Computed values

DFT-PBEsol run on tetragonal Ge₂Ir₂U (space group I4/mmm), under biaxial strain of +3% in the (001) plane (remark: not the ground state) finished: a-axis length = 4.185 angstrom, c = 10.09 angstrom, ρ_calc = 14.42 g/cm^3, ⟨dNN⟩ = 2.591 angstrom, smallest first-neighbour distance of germanium = 2.406 angstrom, longest Ge bond length in the first coordination shell = 2.474 angstrom
DFT (r2SCAN) run on orthorhombic Al₄CoNi₃ (space group Pmmm), under biaxial strain of +1% in the (100) plane finished: a-axis length = 2.789 angstrom, unit-cell edge length b = 4.096 angstrom, c = 8.202 angstrom, ρ_calc = 6.077 g/cm^3, ⟨dNN⟩ = 2.468 angstrom, smallest first-neighbour distance of aluminum = 2.461 angstrom
HSE06+D3 run on triclinic AlIn₃Se₄ (space group P1) finished: a-axis length = 3.943 angstrom, unit-cell edge length b = 6.850 angstrom, c = 8.835 angstrom, ρ_calc = 4.953 g/cm^3, ⟨dNN⟩ = 2.552 angstrom
r2SCAN+D3(BJ) run on monoclinic SbCl₅ (antimony pentachloride) (space group P2₁/c), under 4 GPa pressure finished: a-axis length = 9.072 angstrom, unit-cell edge length b = 11.06 angstrom, c = 11.53 angstrom, ρ_calc = 3.621 g/cm^3, ⟨dNN⟩ = 2.349 angstrom, smallest first-neighbour distance of chlorine = 2.300 angstrom
HSE06+D3 run on orthorhombic ClGaS (space group Amm2) finished: a-axis length = 3.585 angstrom, unit-cell edge length b = 7.114 angstrom, c = 6.611 angstrom, ρ_calc = 2.703 g/cm^3, ⟨dNN⟩ = 2.143 angstrom, smallest first-neighbour distance of chlorine = 2.123 angstrom
DFT-PBEsol run on orthorhombic CoFe₂MnNi (space group Fmm2), -1% uniaxial strain parallel to [010] finished: a-axis length = 2.870 angstrom, unit-cell edge length b = 3.825 angstrom, c = 19.41 angstrom, ρ_calc = 8.862 g/cm^3, ⟨dNN⟩ = 2.391 angstrom, smallest first-neighbour distance of iron = 2.391 angstrom
hybrid DFT (HSE06) run on trigonal Ca₂F₂Te (space group P3̄m1), under biaxial strain of -1% in the (112̄0) plane finished: a-axis length = 4.155 angstrom, c = 6.909 angstrom, ρ_calc = 3.910 g/cm^3, ⟨dNN⟩ = 2.426 angstrom, smallest first-neighbour distance of fluorine = 2.260 angstrom, longest F bond length in the first coordination shell = 2.550 angstrom
DFT-PBEsol run on tetragonal GeHf₂O₈Si (space group P4̄m2), under biaxial strain of +0.5% in the (001) plane finished: a-axis length = 3.780 angstrom, c = 9.907 angstrom, ρ_calc = 6.872 g/cm^3, ⟨dNN⟩ = 1.882 angstrom, smallest first-neighbour distance of silicon = 1.735 angstrom, longest Si bond length in the first coordination shell = 1.910 angstrom
DFT (r2SCAN) run on monoclinic NiO₄V (space group C2/m), -1.5% uniaxial strain parallel to [010] finished: a-axis length = 11.53 angstrom, unit-cell edge length b = 3.616 angstrom, c = 6.579 angstrom, ρ_calc = 4.396 g/cm^3, ⟨dNN⟩ = 1.752 angstrom, smallest first-neighbour distance of vanadium = 1.622 angstrom
DFT (r2SCAN) run on rhombohedral In₂Li₃ (space group R3̄m), under biaxial strain of -1% in the (0001) plane finished: a-axis length = 4.681 angstrom, c = 14.60 angstrom, ρ_calc = 4.502 g/cm^3, ⟨dNN⟩ = 2.820 angstrom, smallest first-neighbour distance of lithium = 2.781 angstrom, longest Li bond length in the first coordination shell = 3.274 angstrom [lab value: unstrained In2Li3 (R-3m): a = 4.748, c = 14.74 Å (diffraction)]
r2SCAN+D3(BJ) run on trigonal Mo₃S₅Se (space group P3m1) finished: a-axis length = 3.193 angstrom, c = 18.57 angstrom, ρ_calc = 5.341 g/cm^3, ⟨dNN⟩ = 2.415 angstrom
HSE06+D3 run on trigonal HfS₈SnTi₂ (space group P3m1), under 2 GPa pressure finished: a-axis length = 3.492 angstrom, c = 22.90 angstrom, ρ_calc = 4.459 g/cm^3, ⟨dNN⟩ = 2.466 angstrom, smallest first-neighbour distance of hafnium = 2.500 angstrom, longest Hf bond length in the first coordination shell = 2.502 angstrom